Calculated properties

tetragonal ordered Mg<sub>0.2</sub>Cd<sub>0.8</sub>Ag [P4/mmm], ε<sub>biax</sub> = -1% in the (110) plane; DFT (r2SCAN); lattice constant a: 3.389 Å; lattice constant c: 15.99 Å; density: 9.165 g/cm³; mean distance to the nearest neighbour: 2.857 Å; shortest distance from Cd to its first shell of neighbours: 2.867 Å; longest distance from Cd to its first shell of neighbours: 3.389 Å
RuAl [Pm-3m], on the lattice of NiAl; DFT-PBEsol; Drude plasma energy (mean over directions): 8.667 eV; resistivity times mean free path, ρλ (mean over directions): 5.161 10⁻¹⁶ Ω m²; Poisson's ratio (Hill average): 0.299; longitudinal speed of sound in a polycrystal: 7.997 km/s; transverse speed of sound in a polycrystal: 4.280 km/s; elastic Debye temperature: 626.6 K; vs measured: unstrained RuAl (Pm-3m): Poisson's ratio = 0.28 (polycrystal, experimental column of Table 8)
TaHfCN [P3m1], on the lattice of TaNbCN; SCAN; density of states within about 0.2 eV of the Fermi level: 0.575 states/eV per atom; mean Fermi velocity: 3.497 10⁵ m/s
Hf2N [P42/mnm], +2.25% biaxial strain in the (001) plane; PET-MAD-S 1.6 (machine-learned potential); energy relative to the unstrained cell: 18.29 meV/atom; mean in-plane stress, positive in tension: 8.211 GPa
tetragonal ordered Li<sub>0.5</sub>K<sub>0.5</sub>Br [P4/mmm]; DFT-PBE; mean electron mass: 0.42 m_e
WMoCo6 [P-6m2]; WC; net moment: 0.16 μB/atom
rhombohedral Zn<sub>3</sub>S<sub>2</sub>Se [R3]; mBJ; theoretical smallest direct gap: 3.333 eV
tetragonal ScSi<sub>2</sub>TaO<sub>8</sub> [I-4m2], +1.5% biaxial (110) strain at constant perpendicular cell length; rSCAN (remark: doubtful); mean electron mass: 1.75 m_e
tetragonal ordered Ge<sub>0.75</sub>Sn<sub>0.25</sub> [P-4m2]; rSCAN; volume: 25.9 Å³/atom
rhombohedral AuAsO<sub>2</sub> [R-3m]; DFT-PBEsol; lattice constant a: 3.235 Å; lattice constant c: 18.77 Å; density: 8.903 g/cm³; mean distance to the nearest neighbour: 2.067 Å
zinc blende ZnS [F-43m]; DFT (LDA); energy relative to the P63mc structure: -1.02 meV/atom
FeSe, two-dimensional structure, in-plane ε<sub>xx</sub> = ε<sub>yy</sub> = +1.5%; DFT-PBE (remark: doubtful); density of states within about 0.2 eV of the Fermi level: 0.657 states/eV per atom; energy relative to the unstrained cell: 3.273 meV/atom; mean in-plane stress, positive in tension: 1.099 N/m
BaCa2PbO [P4/mmm], -0.5% biaxial strain in the (100) plane; DFT-PBE; lowest optical phonon at the zone centre (negative if imaginary): 45.13 cm⁻¹
CoRhAl6 [P-6m2]; DFT (r2SCAN); density of states within about 0.2 eV of the Fermi level: 0.175 states/eV per atom
FeAl [Pm-3m], -2% biaxial strain in the (110) plane; DFT-PBEsol; volume: 11.2 Å³/atom; vs measured: unstrained FeAl (Pm-3m): volume = 12.32 Å³/atom (diffraction)
Rb2Cr2Al2O7 [P-3m1]; PBE+U; volume: 21.0 Å³/atom
monoclinic ordered Sn<sub>0.25</sub>Si<sub>0.25</sub>Ge<sub>0.5</sub> [Cm], ε<sub>biax</sub> = -1% in the (100) plane; DFT-PBEsol; energy relative to the unstrained cell: 2.437 meV/atom; mean in-plane stress, positive in tension: -1.493 GPa
ReSTe [P-6m2]; DFT-PBEsol (remark: doubtful: it includes the strain energy of another functional's geometry); energy of formation: -0.05 eV/atom
orthorhombic ZnCd<sub>2</sub>SSe<sub>2</sub> [Imm2]; WC; theoretical band gap: 0.56 eV
rock salt PbSe, at 4 GPa; PET-OMAD-S (machine-learned potential); volume: 26.5 Å³/atom; vs measured: PbSe (Fm-3m) at ambient pressure: volume = 28.71 Å³/atom (diffraction)
Au2Ni3Sn2 [C2/m], -0.75% uniaxial strain along [001]; PET-OMat-S (machine-learned potential); energy relative to the unstrained cell: 0.306 meV/atom; uniaxial stress, positive in tension: -0.760 GPa
WSe2 [P42/mnm]; WC; energy of formation: -0.11 eV/atom; vs measured: WSe2 (P63/mmc): formation enthalpy = -190.2 kJ/mol (298.15 K, third-law evaluation of vapour pressures at 1173-1423 K, uncertainty 10 kJ/mol, Knudsen effusion)
hexagonal Mo [P6<sub>3</sub>/mmc]; PET-MAD-S 1.6 (machine-learned potential); volume: 16.0 Å³/atom; vs measured: Mo (Im-3m): volume = 15.57 Å³/atom (diffraction)
Pt6InBi [P4/mmm], +1.5% uniaxial strain along [001], other dimensions held; DFT-PBE; mean distance to the nearest neighbour: 2.879 Å; shortest distance from Bi to its first shell of neighbours: 2.901 Å; longest distance from Bi to its first shell of neighbours: 2.982 Å